Calculations on HfWN₂ (P6̄m2) with DFT-LDA yield an atomic volume of 10.5 Å³ per atom.

With GGA-PBE, we obtain for wurtzite ZnTe an atomic volume of 29.5 Å³ per atom. In experiments on it, the volume is 27.59 Å³/atom (diffraction).

Calculations on Pb₄SnSe₅ (I4/mmm) with PET-OMAD-S (machine-learned potential) yield an atomic volume of 28.0 Å³ per atom.

Calculations on cubic CsGeBr₃ with r²SCAN yield an atomic volume of 34.3 Å³ per atom.

Calculations on CuPb4Se4S4 (R3m) (+2.4% biaxial strain in the (0001) plane) with PET-MAD-S 1.6 (machine-learned potential) yield an atomic volume of 27.3 Å³ per atom.

With TPSS, we obtain for InGa3Al2Sb6 (P3m1) an atomic volume of 30.6 Å³ per atom.

Calculations on Zn₅HgS₃Te₃ (P3m1) with DFT-LDA yield an atomic volume of 24.3 Å³ per atom.

Calculations on Ti2Ag (I4/mmm) (at 1.5 GPa) with GGA-PBEsol yield an atomic volume of 16.4 Å³ per atom.

With rVV10, we obtain for ordered W₀.₂₅Mo₀.₇₅O₃ (Pm) (-0.75% [100] uniaxial strain) an atomic volume of 12.9 Å³ per atom.

With PBE+U, we obtain for CsKV₂F₈ (P4/nmm) an atomic volume of 16.4 Å³ per atom.

Calculations on Na₃CuI₄ (P4̄3m) with GGA-PBE yield an atomic volume of 40.6 Å³ per atom.

Calculations on B2NAs (Cm) with MACE-MPA-0 (machine-learned potential) (remark: doubtful: it relaxed to a cell whose proportions differ from the given one's by over 8%) yield an atomic volume of 11.0 Å³ per atom.

Calculations on BaSb2 (P21/m) with PET-MAD-S 1.6 (machine-learned potential) (remark: doubtful: it relaxed to a cell whose proportions differ from the given one's by over 8%) yield an atomic volume of 36.2 Å³ per atom.

With GGA-PBE, we obtain for Ba₂Sn (Pnma) an atomic volume of 44.8 Å³ per atom.

Calculations on Ta₂Si₃C₅ (P3m1) (-0.75% [0001] uniaxial strain) with GGA-PBE yield an atomic volume of 12.0 Å³ per atom.

Calculations on ordered Ge₀.₇₅Si₀.₂₅ (R3m) (biaxial ε∥ = +2.4%, (112̄0) plane) with SevenNet-0 (machine-learned potential) yield an atomic volume of 23.2 Å³ per atom.

With GGA-PBE, we obtain for Ti₂NbAl₉ (C2/m) an atomic volume of 16.0 Å³ per atom.

With GGA-PBE, we obtain for CrVO4-type PVO₄ (Cmcm) (-3.6% [100] uniaxial strain) (remark: not the ground state) an atomic volume of 11.0 Å³ per atom. As measured, unstrained PVO4 (Cmcm) has a volume of 10.65 Å³/atom (diffraction).

Calculations on NiMgTi₂O₆ (R3) with CHGNet 0.3.0 (machine-learned potential) yield an atomic volume of 10.4 Å³ per atom.

Calculations on In2AlP2As (P3m1) with MACE-MPA-0 (machine-learned potential) yield an atomic volume of 25.4 Å³ per atom.

With PBE+D3(BJ), we obtain for WMo₃SeTe₇ (Pm) (-0.5% [100] uniaxial strain) an atomic volume of 23.8 Å³ per atom.

Calculations on zinc-blende GaN with GGA-PBEsol yield an atomic volume of 11.4 Å³ per atom. As measured, GaN (P63mc) has a volume of 11.52 Å³/atom (diffraction).

Calculations on Mo₂SSe₂Te (P3m1) with PBE+D3(BJ) yield an atomic volume of 20.1 Å³ per atom.

With PW91, we obtain for NaCl-type SnTe (pressure: 2 GPa) an atomic volume of 31.3 Å³ per atom. Experiment gives SnTe (Fm-3m) at ambient pressure a volume of 31.11 Å³/atom (diffraction).